When the NbPt₃(100) surface [Pmmn, no. 59] (4.6 Å thin film) is calculated with r²SCAN, the workfunction is 5.31 eV.

When a Sn-for-Si substitution (Sn_Si) in OSiSr₃ [Imma, no. 74] (substituted fraction x = 1/8) is calculated with RS-DDH, the theoretical largest gap near EF is 0.498 eV and the theoretical HOMO-LUMO gap is 0.498 eV. As measured, undoped OSiSr3 (Pnma) has a band gap of 0.84 eV (powder, diffuse reflectance).

When AlAsFNaO₄ [C2/c, no. 15] is calculated with HSE, the E_f is -2.35 eV atom⁻¹.

When the Cu₂FeInSe₄(100) surface [I4̄2m, no. 121] (14.1 Å thin film) is calculated with r²SCAN, the DOS near EF (about ±0.2 eV) is 0.266 states/eV per atom, the spin polarisation near the Fermi level is 77.65 % and the largest atomic spin magnetic moment is 3.626 μ_B.

We ran SevenNet-0+D3(BJ) (machine-learned potential) on the (010) surface of Y2Se3 [C2/c] (18.0 Å film) and found that its surface energy σ is 0.66 J/m².

When a two-dimensional structure of C₂F₆MgO₆S₂ [R3̄, no. 148] (2L) is calculated with r2SCAN+D3(BJ), the EA is 0.59 eV.

We ran GGA-PBEsol on AsP₂SeY₄ [P2/m, no. 10] and found that its DOS near EF (about ±0.4 eV) is 0.226 states/eV per atom.

We ran HISS+SOC on Ag₆CsRbS₃Te [Cm, no. 8] and found that its effective mass of electrons is 0.62 m₀.